Computed values

Task: estimate the DFT-PBEsol result for perovskite-type RbNbO3 in Amm2 (+2.4% uniaxial strain along [001]).
Answer: volume 13.7 Å³/atom
Experimentally, unstrained RbNbO3 (Amm2) has a volume of 13.63 Å³/atom (300 K, diffraction).

Task: estimate the PBEsol0 result for tetragonal YScGaN₃ in I4mm.
Answer: calculated band gap 2.07 eV